crystal & symmetry & system & experiment & method & remark & result \\
\hline
cubic Ta$_3$VMn$_4$Co$_8$ & Pm-3m & under biaxial strain of +1.5% in the (111) plane, other dimensions fixed & - & r²SCAN & - & D(E) averaged from about 0.4 eV below to about 0.4 eV above E$_F$ 0.461 states/eV per atom; DOS spin polarization near E$_F$ 73.50 %; highest spin moment of any atom 3.605 Bohr magnetons \\
tetragonal MoZrTi$_2$O$_8$ & P422 & - & - & GGA-PBEsol & - & reflectance R at λ = 589 nm 21.30 %; index of refraction n for 589 nm light 2.697; imaginary refractive index (589 nm) 0.200; index of refraction n for 193 nm light 2.453; imaginary refractive index (193 nm) 2.124 \\
rhombohedral Ba$_2$BiTaO$_6$ & R-3 & under +2.4% shear between [1-100] and [0001] & Ba2BiTaO6 (R-3): band gap = 3.2 eV (film, 40 nm, optical absorption) & HSE12 & - & calculated VBM–CBM gap 3.89 eV \\
rhombohedral Ge$_2$Si$_5$C$_5$Sn$_2$ & R3m & - & - & r²SCAN & - & E$_{form}$ 0.40 eV/atom \\
NbCo6Ti5 & Cmmm & at 4 GPa & - & r²SCAN & doubtful: the average over energy may be far from the value at the Fermi level itself, and can even change the other way & D(E) averaged from about 0.4 eV below to about 0.4 eV above E$_F$ 0.657 states/eV per atom \\
tetragonal ZrNiCuSi$_2$ & I-4m2 & - & - & SevenNet-0 (machine-learned potential) & - & incompressibility 146 GPa \\
monoclinic Ni$_4$Au$_3$In$_3$ & P2/m & - & - & MACE-MPA-0 (machine-learned potential) & without LO-TO splitting & highest Γ-point phonon frequency 195 cm-1 \\
rhombohedral Pt & R-3m & (0001) biaxial strain, ε = +2% & - & MS2 & - & D(E) averaged from about 0.2 eV below to about 0.2 eV above E$_F$ 1.947 states/eV per atom; average Fermi velocity 3.157 10⁵ m/s \\